cubic Sc4Al3Ru [Im-3m, No. 229] by PET-OMat-S (machine-learned potential) → atomic volume 18.5 Å3/atom
tetragonal RbCuTaN2 [P-4m2, No. 115] by MACE-MPA-0 (machine-learned potential) → VRH shear modulus G 16.26 GPa, Young's modulus (Voigt–Reuss–Hill average) 44.13 GPa, single-crystal elastic constant C11 115.8 GPa, single-crystal elastic constant C12 83.95 GPa, single-crystal elastic constant C13 18.54 GPa, single-crystal elastic constant C33 56.17 GPa
orthorhombic TiWO5 [Amm2, No. 38] by PBE (remark: doubtful: it includes the strain energy of another functional's geometry) → E_form -2.46 eV/atom
orthorhombic LaMnCo [Imma, No. 74], -1.5% isotropic strain within the (001) plane by LDA (VWN) → computed electronic band gap 0.00 eV
LuAgTa4O12 [P-1] by PBEsol → E_form -2.75 eV/atom
monoclinic Ga3AlPAs3 [Cm, No. 8] by PBE → electron effective mass 0.05 m_0
tetragonal BaCaTi2O6 [P4/mmm, No. 123], -2.4% isotropic strain within the (110) plane by PBE → unit-cell parameter a 3.935 Å, unit cell dimension c 7.700 Å, density 5.145 g/cm3, mean nearest-neighbor separation 2.086 Å, shortest Ti–neighbor distance in the first coordination shell 1.868 Å, longest Ti–X distance (X = first-shell neighbor) 1.982 Å
hexagonal WSeTe [P-6m2, No. 187], +1.5% isotropic strain within the (0001) plane by LDA (remark: doubtful) → mean electronic dielectric constant ε∞ 15.18, orientationally averaged refractive index in the long-wavelength limit 3.896
orthorhombic HfSnO4 [Cmmm, No. 65], +1.6% isotropic strain within the (100) plane by PBE → electron effective mass 0.31 m_0
19H-carborundum, (0001) in-plane biaxial strain of +3%, no out-of-plane cell relaxation by r2SCAN → computed electronic band gap 2.20 eV; vs expt.: unstrained SiC (phase not stated): band gap 2.86 eV (298 K, one of two polymorphs)
monoclinic Pd2Au3Cu2Si3 [P2/m, No. 10] by PET-OMat-S (machine-learned potential) → VRH shear modulus G 35.05 GPa, Young's modulus (Voigt–Reuss–Hill average) 96.36 GPa
TiNbGe2Si2 [C2] by r2SCAN → electronic DOS in a window of about ±0.2 eV centered on the Fermi energy 0.275 states/eV per atom
PbAlGeH [P3m1] by PBE+SOC → computed electronic band gap 0.00 eV
Sn2Ge3SiN8 [Cm], +1.2% uniaxial strain along [001] by PW91 → hole effective mass mh* harmonically averaged over directions 0.851 m_0
hexagonal Na3Sb [P63/mmc] by HSE06@PBE → computed electronic band gap 1.02 eV; vs expt.: band gap 1.1 eV (hexagonal, n-type photocathode)
tetragonal PbSnSeTe [P4/mmm, No. 123], +3% uniaxial strain parallel to [100] by PBE → strain energy per atom 4.271 meV/atom, applied uniaxial stress (σ > 0 for tension) 1.497 GPa
monoclinic WMo7 [P2/m, No. 10], +2.4% isotropic strain within the (100) plane by PBE → electronic DOS in a window of about ±0.2 eV centered on the Fermi energy 0.626 states/eV per atom
trigonal PbSiGe2 [P3m1, No. 156], +3% isotropic strain within the (0001) plane by PET-OMAD-S (machine-learned potential) → atomic volume 27.2 Å3/atom
vanadium(IV) oxide(R) by PBE (remark: doubtful) → maximum local spin moment 0.838 μB
trigonal MoFeAs8 [P-31c, No. 163] by PBE → atomic volume 18.1 Å3/atom
monoclinic In2GeSiO7 [Cm, No. 8] by PBE+D3(BJ) (remark: doubtful: it includes the strain energy of another functional's geometry) → E_form -1.97 eV/atom
monoclinic InTe (indium(II) telluride) [C2/m, No. 12] by PBE+D3(BJ) → atomic volume 30.2 Å3/atom; vs expt.: InTe (Fm-3m): volume 29.22 Å³/atom (diffraction)
orthorhombic Hf2ZrTiN4 [Cmmm, No. 65], sheared by +5.4% between the [001] and [010] axes by PBEsol → mean nearest-neighbor separation 2.197 Å, shortest Hf–neighbor distance in the first coordination shell 2.219 Å, longest Hf–X distance (X = first-shell neighbor) 2.228 Å
trigonal ScGe2SbSe5 [P3m1, No. 156] by LDA → hole effective mass mh* harmonically averaged over directions 0.689 m_0
orthorhombic KBiHf2O6 [Pmm2, No. 25], -1.5% uniaxial strain parallel to [100] by PBEsol → atomic volume 13.8 Å3/atom
monoclinic SnSi4C2Ge3 [Cm, No. 8], -1% uniaxial strain parallel to [001] by PBEsol → unit-cell parameter a 12.10 Å, b 3.662 Å, unit cell dimension c 8.784 Å, density 4.593 g/cm3, mean nearest-neighbor separation 2.060 Å, shortest Si–neighbor distance in the first coordination shell 1.871 Å
hexagonal ScBi2AlO6 [P-6m2, No. 187] by PBEsol → electron effective mass 0.29 m_0
Ag2MgHgAs2S6 [P1], -1.5% uniaxial strain along [100] by r2SCAN → strain energy per atom 0.897 meV/atom, applied uniaxial stress (σ > 0 for tension) -0.820 GPa
trigonal In2Ga6TeSe7 [P3m1, No. 156], sheared by +1.8% between the [1-100] and [0001] axes by LDA → electron effective mass 0.07 m_0
beta-gallia, +2% isotropic strain within the (100) plane by PBEsol → longest Ga–X distance (X = first-shell neighbor) 2.116 Å, εzz (z normal to the (100) plane) -2.454 %
wurtzite AlAs [P63mc], -3% biaxial strain in the (0001) plane by PBE0@PBE → computed electronic band gap 2.74 eV; vs expt.: unstrained AlAs (F-43m): band gap 2.2 eV (0 K)
rhombohedral HfGeSi4N8 [R3m, No. 160] by GFN1-xTB (tight binding) → atomic volume 9.7 Å3/atom